Simulation summary

* Fe8Co5Pd3 intermetallic [Cmm2], -1.5% biaxial strain in the (001) plane: PBE average volume per atom 12.3 Å^3/atom
* NiAs-type BiNi: PBEsol average volume per atom 19.2 Å^3/atom
* W2SiGe [Pmmm]: r²SCAN density of states N(E) averaged over approximately EF ± 0.2 eV 0.628 states/eV per atom, average Fermi velocity 6.696 10⁵ m/s
* MgAu2C2 [P-3m1]: PBE average volume per atom 14.5 Å^3/atom
* GeHf2N4 [R3m]: SevenNet-0 (machine-learned potential) (remark: without LO-TO splitting) highest Γ-point phonon frequency 775 cm-1
* CaIn2SbP [P63mc]: PBE E_form -0.49 eV/atom
* HfSn2SiO8 [P2/m]: PBEsol E_form -2.41 eV/atom
* lead(II) oxide, two-dimensional structure, +2% uniaxial strain along a shortest lattice vector: HSE06 E_vac − E_VBM 5.27 eV
* V6SnSb [Pm-3], +1% biaxial strain in the (110) plane: PBE density of states N(E) averaged over approximately EF ± 0.2 eV 0.975 states/eV per atom, E_strain 2.060 meV atom⁻¹, average of the two in-plane principal stresses (tension taken as positive) 2.238 GPa
* Ca2AsCl [P3m1]: LDA me* 0.31 m_e
* L12 PdCu3 [Pm-3m], +1% biaxial strain in the (111) plane: MEAM (force field) (remark: without LO-TO splitting) highest Γ-point phonon frequency 207 cm-1
* In3GaP4 (indium gallium phosphide) [Cm], -1% uniaxial strain along [001]: r²SCAN average volume per atom 24.2 Å^3/atom
* Sr2RuTiO6 [I4/m]: PBE (remark: doubtful: it includes the strain energy of another functional's geometry) E_form -2.48 eV/atom
* AlGaP2 (aluminum gallium phosphide) [P-4m2]: PBE vt (polycrystal) 3.944 km s⁻¹, θD from elastic constants 473.2 K
* ScGaN2 (scandium gallium nitride) [I41/amd]: PBE (remark: doubtful: it includes the strain energy of another functional's geometry) E_form -0.90 eV/atom
* GeSi5C6 [P3m1]: GLLB-SC mh* (harmonic average over directions) 0.693 m_e
* hafnium oxide [P42/nmc]: HSE06@PBE calculated lowest direct bandgap 6.482 eV [experimental value: HfO2 (phase not stated): smallest direct gap = 5.9 eV]
* tsumoite (bismuth monotelluride), +1.2% biaxial strain in the (0001) plane: LDA average volume per atom 33.5 Å^3/atom [experimental value: unstrained BiTe (P-3m1): volume = 33.94 Å³/atom (diffraction)]
* WHfSi2O8 [Imm2], +2% biaxial strain in the (001) plane, other dimensions held: r²SCAN average nearest-neighbour interatomic distance 1.814 angstrom, shortest bond length from Hf to its first coordination sphere 2.021 angstrom, maximum first-shell bond length around hafnium 2.198 angstrom
* Hf2GeSiO8 [Pmmm]: SevenNet-l3i5 (machine-learned potential) compression modulus 229 GPa
* Sn2ZrSe3Te3 [P3m1]: PBE+D3(BJ) density of states N(E) averaged over approximately EF ± 0.2 eV 0.324 states/eV per atom
* BSbO4 [P6422]: PBE E_form -1.48 eV/atom
* Zn3SSe2 [Imm2]: HSE06@PBE calculated lowest direct bandgap 2.355 eV
* LaPtSb (lanthanum platinum antimonide) [F-43m]: PET-OMat-S (machine-learned potential) longitudinal acoustic velocity (polycrystalline average) 3.687 km s⁻¹, vt (polycrystal) 1.813 km s⁻¹, θD from elastic constants 202.2 K
* WMo5N6 (tungsten molybdenum nitride) [C2/m]: PET-OMAD-S (machine-learned potential) GH 200.8 GPa, aggregate Young's modulus Y (VRH) 505.4 GPa, isotropic Poisson ratio (VRH) 0.259, longitudinal acoustic velocity (polycrystalline average) 7.649 km s⁻¹, vt (polycrystal) 4.364 km s⁻¹, θD from elastic constants 674.4 K
* SnGe (tin germanide) [Pmma]: PBE average volume per atom 30.1 Å^3/atom
* tin disulfide, two-dimensional structure, +3% biaxial strain in its plane: r²SCAN (remark: without LO-TO splitting) highest Γ-point phonon frequency 339 cm-1
* selenium [P3121], -2.4% biaxial strain in the (0001) plane: PBE+D3 average volume per atom 24.5 Å^3/atom [experimental value: unstrained Se (P3121): volume = 27.26 Å³/atom (diffraction)]
* Ge2SnTiO6 [P4mm]: PBE mh* (harmonic average over directions) 0.765 m_e
* GaAl2BP4 [Pm]: PBE mh* (harmonic average over directions) 0.373 m_e
* TaOS [Pmn21]: PBEsol a-axis lattice constant 3.101 angstrom, b 5.643 angstrom, unit-cell edge length c 5.242 angstrom, density 8.292 g/cc, average nearest-neighbour interatomic distance 2.105 angstrom, shortest bond length from S to its first coordination sphere 2.355 angstrom
* ScGaO3 (scandium gallium oxide) [R3c], on the lattice of ScAlO3: PBEsol average nearest-neighbour interatomic distance 1.913 angstrom, mean distance between the gallium site and the 6 closest atoms 1.954 angstrom